First-principles data

In₅N₂P₂As (I4̄m2, #119) (under biaxial strain of +2% in the (001) plane, other dimensions fixed) was studied in DFT (PBEsol), where its nearest-neighbor distance averaged over all atoms equals 2.390 Å, its shortest P–neighbor distance in the first coordination shell equals 2.535 Å and its longest P bond length in the first coordination shell equals 2.537 Å.

trigonal tellurium was studied in DFT (r2SCAN), where its lowest optical phonon frequency at Γ (imaginary shown as negative) equals 82.29 cm-1.

RuCo₂Ni₂Si₁₀ (R3m, #160) was studied in DFT (PBEsol), where its volume per atom equals 13.1 Å^3/atom.

K2Ni3SnF12 (R-3m) was studied in DFT (r2SCAN), where its maximum spin magnetic moment on a single atom equals 1.760 μB.

SnTiS₂Te₂ (Pm, #6) was studied in PBE+D3(BJ), where its E_form equals -0.65 eV atom⁻¹.

Within PW91, fcc copper is found to have a volume per atom of 12.0 Å^3/atom. In experiments on Cu (Fm-3m), the volume is 11.60 Å³/atom (diffraction).

Within DFT (LDA), orthorhombic TiNiSi (Pnma, #62) is found to have a DOS within ~0.4 eV of EF of 0.567 states/eV per atom.

Within DFT (PBE), GaAlPSb (I2₁2₁2₁, #24) (+5.4% [100]/[001] shear strain) is found to have a nearest-neighbor distance averaged over all atoms of 2.474 Å, a shortest P–neighbor distance in the first coordination shell of 2.419 Å and a longest P bond length in the first coordination shell of 2.481 Å.

KFeHf₂O₆ (Amm2, #38) was studied in LAK (remark: not the ground state; doubtful: it includes the strain energy of another functional's geometry), where its E_form equals -2.90 eV atom⁻¹.

Within LDA (VWN), Mn4AuZn3 (P4/mmm) (+0.5% uniaxial strain along [100]) is found to have a total magnetic moment per atom of 1.67 Bohr magnetons per atom.

Within DFT (PBEsol), Ca3LaTaAl3O12 (Amm2) is found to have a volume per atom of 11.0 Å^3/atom.

CSi₃ (P3m1, #156) ((0001) biaxial strain, ε = -0.5%) was studied in DFT (PBEsol), where its theoretical E_gap equals 0.00 eV.

ScCdInO₄ (Imma, #74) (+3% strain applied along the [100] axis) was studied in DFT (PBE), where its volume per atom equals 14.1 Å^3/atom.

BaLa₂HfO₆ (P4/mmm, #123) was studied in PET-OMat-S (machine-learned potential) (remark: without LO-TO splitting), where its highest optical phonon frequency at Γ equals 595 cm-1.

Cu₆SeS₅ (Cm, #8) ((010) biaxial strain, ε = -2.4%) was studied in DFT (r2SCAN), where its longest Se bond length in the first coordination shell equals 2.349 Å and its out-of-plane strain ε⊥ for the (010) orientation equals 2.231 %.

HfWO₅ (I4mm, #107) was studied in SevenNet-l3i5 (machine-learned potential), where its lowest optical phonon frequency at Γ (imaginary shown as negative) equals -167.0 cm-1.